Formula	Space group	System	Method	Remark	Highest zone-center phonon frequency [cm-1]	measured
AlAs2B5P4	P3m1	-	GGA-PBEsol	without LO-TO splitting	856	-
Ga2Sb	P63/mmc	-	HSE	without LO-TO splitting	129	-
CuNi	R-3m	-	PET-OMat-S (machine-learned potential)	without LO-TO splitting	282	-
KN3	R-3m	-	PET-OMat-S (machine-learned potential)	without LO-TO splitting	2165	KN3 (I4/mcm): highest zone-centre phonon 2002 cm⁻¹ (infrared)
SZn	P3m1	+1% biaxial strain in the (10-10) plane	HSE	without LO-TO splitting	339	unstrained SZn (F-43m): highest zone-centre phonon 276.9 cm⁻¹ (inelastic neutron scattering at room temperature)
Al3Ga2O8	C2/m	+2% biaxial strain in the (010) plane	r²SCAN	without LO-TO splitting	758	-
CaAl2Se4	I422	-	r²SCAN	without LO-TO splitting	428	-
AuCuF6	R-3	+1.5% shear strain between [0001] and [11-20]	GGA-PBEsol	without LO-TO splitting	550	-
F	R-3m	-	HSE06+D3	without LO-TO splitting	1101	-
L12 MnPd3	-	-	PET-OMat-S (machine-learned potential)	without LO-TO splitting	209	-
ReVS3Te	P3m1	-	rVV10	without LO-TO splitting	375	-
AlBaSr2	P4mm	-	HSE	without LO-TO splitting	166	-
Ba2NaO3	Immm	-	MACE-MPA-0 (machine-learned potential)	without LO-TO splitting	459	-
nine-layer rhombohedral BaO3Ru	-	+1.6% uniaxial strain along [0001]	GGA-PBEsol	without LO-TO splitting	651	unstrained BaO3Ru (9-layer polytype, R-3m): highest zone-centre phonon 625 cm⁻¹ (single crystal, 300 K, Raman scattering)
CuI2Rb3	Immm	+1.5% biaxial strain in the (001) plane	LDA+U	without LO-TO splitting	89	-
Ga2SnTe	I-42d	-	PET-OMat-S (machine-learned potential)	without LO-TO splitting	221	-